First-principles data

[DFT-PBEsol] alpha-cristobalite SiO2 (P41212): average volume per atom = 14.9 A^3/atom [experimental value: volume 14.27 Å³/atom (diffraction)]
[DFT-PBEsol] orthorhombic ScRe2SiC (Cmcm): average volume per atom = 14.8 A^3/atom
[DFT-PBE] wolfram: average volume per atom = 16.1 A^3/atom [experimental value: volume 15.85 Å³/atom (diffraction)]
[DFT-PBE] monoclinic Co6HfZr2Si6 (C2/m), -1.5% axial strain in the [100] direction: average volume per atom = 13.4 A^3/atom
[revPBE] ZrGe2SiO8 (Cmmm), +1.6% biaxial strain in the (001) plane: average volume per atom = 10.7 A^3/atom
[rev-vdW-DF2] monoclinic SbMnSe3 (C2/m): average volume per atom = 24.0 A^3/atom
[DFT-PBE] tetragonal La3YO4Cl4 (I4mm): average volume per atom = 19.3 A^3/atom
[PET-OMat-S (machine-learned potential)] Ca3VO4 (Pm-3m): average volume per atom = 13.3 A^3/atom
[PET-OMat-S (machine-learned potential)] orthorhombic AsInS2Te (Imm2): average volume per atom = 32.0 A^3/atom
[MACE-MPA-0 (machine-learned potential)] tetragonal Sr2TiBiO6 (P4/mmm): average volume per atom = 14.4 A^3/atom
[DFT-PBE] monoclinic CoNiGeSi (Pm), (001) biaxial strain, ε = -1%: average volume per atom = 12.7 A^3/atom
[DFT-PBE] rhombohedral La2NiZnS6 (R-3): average volume per atom = 20.0 A^3/atom
[PET-OMat-S (machine-learned potential)] tetragonal TaW2Ge3Si3 (I4mm): average volume per atom = 14.9 A^3/atom
[r2SCAN+rVV10+SOC] orthorhombic Ti6BC3 (Amm2): average volume per atom = 10.8 A^3/atom
[PET-OMAD-S (machine-learned potential)] W3Nb (Pm-3m): average volume per atom = 16.5 A^3/atom
[MACE-MPA-0 (machine-learned potential)] cubic NaZn2 (Fd-3m), 2.5 GPa: average volume per atom = 17.9 A^3/atom
[DFT-r2SCAN] gallium mononitride, 3 GPa: average volume per atom = 11.2 A^3/atom [experimental value: GaN (P63mc) at ambient pressure: volume 11.52 Å³/atom (diffraction)]
[PBE+D3(BJ)] rhombohedral NaIF2 (R-3m): average volume per atom = 22.1 A^3/atom
[DFT-PBE] cubic barium yttrium tantalate (Fm-3m), +1% axial strain in the [110] direction: average volume per atom = 15.5 A^3/atom
[DFT-PBEsol] monoclinic TiIr3O8 (C2/m): average volume per atom = 10.5 A^3/atom
[revPBE] TaMo (Pm-3m), +1% biaxial strain in the (111) plane: average volume per atom = 17.2 A^3/atom
[DFT-PBEsol] orthorhombic InSc3N4 (Pmmn): average volume per atom = 13.5 A^3/atom
[DFT-PBEsol] orthorhombic LiYZnP2 (Pmmm): average volume per atom = 16.1 A^3/atom
[CHGNet 0.3.0 (machine-learned potential)] monoclinic Pb4MnS2Te3 (C2/m): average volume per atom = 30.9 A^3/atom